Computed values

Within AM05, rhombohedral InGaN2 (R3m) (strained +2.4% in shear between [11-20] and [1-100]) is found to have a calculated min. direct gap of 0.176 eV. Experiment gives In0.5Ga0.5N (alloy, wurtzite, P63mc) a band gap of 1.75 eV (film, 295 K, optical absorption).
Within PBEsol, orthorhombic TlGaO2 (Ima2) is found to have a calculated min. direct gap of 2.291 eV.
Within TM, monoclinic Ti2ZnBr4 (C2/m) (constrained to the Ti2HgBr4 lattice) is found to have a calculated min. direct gap of 0.292 eV.
C2Cl4N3P (Cmcm) (+1% biaxial strain in the (001) plane) was studied in mBJ, where its calculated min. direct gap equals 4.683 eV.
Within HSE06+D3(BJ), orthorhombic C2H2N2S2 (Pbca) (4.5 GPa) (remark: doubtful: the cells may differ in a second way, such as a distortion that only some of them made, so their differences needn't come from the stated change) is found to have a calculated min. direct gap of 3.672 eV.
ZrSn2S3Se3 (R3) was studied in PBE0, where its calculated min. direct gap equals 2.239 eV.
orthorhombic Ga5Al3P8 (Amm2) was studied in HSE06, where its calculated min. direct gap equals 2.296 eV.
Within HSE06, CuCaAlSe3 (Cm) is found to have a calculated min. direct gap of 1.821 eV.
Within LDA, orthorhombic BiNbO4 (Cmc2_1) (-1% [100] uniaxial strain) is found to have a calculated min. direct gap of 2.771 eV. In the lab, BiNbO4 (P-1) shows an optical gap of 3.36 eV (at an unstated temperature, by diffuse reflectance, on a polycrystal).
Within HSE06, tetragonal Pb3Mg2S5 (I4/mmm) is found to have a calculated min. direct gap of 1.157 eV.
triclinic ZnAs2F12 (P-1) (4.5 GPa) was studied in HSE06+D3(BJ), where its calculated min. direct gap equals 7.138 eV.
Sc5C3N (P63mc) was studied in r2SCANh, where its calculated min. direct gap equals 0.697 eV.
rhombohedral LaGaB2O6 (R-3) was studied in MS2, where its calculated min. direct gap equals 5.321 eV.
Within LDA, monoclinic Al2Si2O7 (P2_1/c) is found to have a calculated min. direct gap of 5.140 eV.
rhombohedral SiCl3 (R-3) (strained +0.75% in shear between [1-100] and [11-20]) was studied in HSE06+D3 (remark: doubtful: the k-points may have missed a band edge, or a crossing of bands), where its calculated min. direct gap equals 6.592 eV.
orthorhombic Cs2K4I5Br (Amm2) (strained +1.8% in shear between [001] and [010]) was studied in HSE06, where its calculated min. direct gap equals 4.779 eV, its hole eff. mass (directional harmonic avg.) equals 1.209 m0, its strain energy per atom equals 0.118 meV atom⁻¹ and its shear stress equals 0.054 GPa.
Within HSE06, ZnSnAsP (I212121) (+3.6% uniaxial strain along [100], other dimensions held) is found to have a calculated min. direct gap of 0.924 eV, a hole eff. mass (directional harmonic avg.) of 0.147 m0, a strain energy per atom of 9.060 meV atom⁻¹ and a uniaxial stress σ (positive in tension) of 3.541 GPa.
Within HSE06, wurtzite InSb (+1.2% [0001] uniaxial strain) is found to have a calculated min. direct gap of 0.259 eV and a strain energy per atom of 1.284 meV atom⁻¹. As measured, unstrained InSb (zinc blende, F-43m) has a band gap of 0.23 eV (literature experimental data extrapolated to 0 K).
Mg2InSbO6 (R3) was studied in sX-LDA, where its calculated min. direct gap equals 3.950 eV and its median optical excitation energy equals 10.78 eV.
Within r2SCAN, trigonal AgCuBrI (P3m1) is found to have a calculated min. direct gap of 1.055 eV.
cubic Mg6TiSe8 (Fm-3m) was studied in DD-RSH-CAM, where its calculated min. direct gap equals 2.443 eV and its median optical excitation energy equals 7.016 eV.
monoclinic BaSeP2O8 (C2/m) was studied in r2SCAN, where its calculated min. direct gap equals 3.551 eV.
rhombohedral AgGaSTe (R3m) was studied in HSE06+D3(BJ), where its calculated min. direct gap equals 1.060 eV.
Within HSE06@PBE, trigonal Cd5BeS3Se3 (P3m1) is found to have a calculated min. direct gap of 1.588 eV.
Within ωB97X, monoclinic LaY4LuO9 (Cm) is found to have a calculated min. direct gap of 10.80 eV.
tetragonal HfSi5N8 (I-4) (+3% equibiaxial strain in (001)) was studied in r2SCAN, where its calculated min. direct gap equals 3.685 eV.
ilmenite-type LiNbO3 (+1.5% [1-100] uniaxial strain) was studied in HSE06, where its calculated min. direct gap equals 5.557 eV, its strain energy per atom equals 1.044 meV atom⁻¹ and its uniaxial stress σ (positive in tension) equals 2.208 GPa. In experiments on unstrained LiNbO3 (R3c), the smallest direct gap is 4.12 eV (optical absorption).
rhombohedral Sn4ZnSe2Te3 (R3m) was studied in GW (G0W0 from r2SCAN), where its calculated min. direct gap equals 0.839 eV.
tetragonal Mg2HgZn2Te5 (I-4m2) was studied in HSE06, where its calculated min. direct gap equals 1.800 eV.
orthorhombic TaAs2PO10 (Fmmm) (8 GPa) was studied in r2SCAN, where its calculated min. direct gap equals 1.901 eV.
Within LDA, monoclinic CdPb4Se2Te3 (C2/m) (1.5 GPa) (remark: doubtful: the gap is so narrow that the bands may be crossed or inverted) is found to have a calculated min. direct gap of 0.747 eV.
Within DD-PBE0, monoclinic C10H6O6 (C2/c) (6 GPa) is found to have a calculated min. direct gap of 3.755 eV.